First-principles data

crystal	symmetry	case	theory	remark	result	experiment
NbMo2CN2	Amm2, No. 38	-	PBEsol	without LO-TO splitting	highest zone-center phonon frequency 654 cm-1	-
InGaAl4N6	Cm, No. 8	-	r2SCAN	-	static dielectric constant 9.1	-
Ga4AlAs5	I-4	-	PBEsol	doubtful	mean electronic relative permittivity 12.85; long-wavelength refractive index (mean over directions) 3.584	-
TlTeS	P1, No. 1	biaxially strained by +2.25% in the (001) plane, cell otherwise fixed	r2SCAN	-	energy relative to the unstrained cell 3.178 meV/atom; mean in-plane stress, positive in tension 0.668 GPa	-
beta-Ga2Se3	Cc, No. 9	-	r2SCAN+rVV10	-	calculated band gap 1.63 eV	band gap 2.04 eV (β, 77 K, indirect, electroabsorption)
Ni2AuIn	P4/mmm	-	HSE06	-	density of states within about 0.2 eV of the Fermi level 0.199 states/eV per atom; shear modulus (Hill average) 66.34 GPa; Young's modulus (Hill average) 174.4 GPa; elastic constant C11 234.8 GPa; elastic constant C12 110.0 GPa; elastic constant C13 131.5 GPa	-
MoSi2-type Au2Al	-	-0.5% (001) biaxial strain	SOGGA	-	lowest optical phonon at the zone centre (negative if imaginary) 97.13 cm⁻¹	-
famatinite Cu3SbS4	I-42m, No. 121	-	SevenNet-l3i5 (machine-learned potential)	-	volume 19.8 Å³/atom	volume 19.55 Å³/atom (diffraction)
Sr2Zn	I4/mcm, No. 140	-	HSE06	doubtful: it includes the strain energy of another functional's geometry	formation energy -0.07 eV/atom	-
CaYAuTe3	Cmcm	-	PBEsol	-	volume 27.9 Å³/atom	-
CaZn7O8	P3m1	-	GW (G₀W₀@HSE06)	-	calculated smallest direct gap 3.401 eV	-
Sr2CuSi	Amm2	-	LAK	-	density of states within about 0.2 eV of the Fermi level 0.550 states/eV per atom; mean Fermi velocity 3.516 10⁵ m/s	-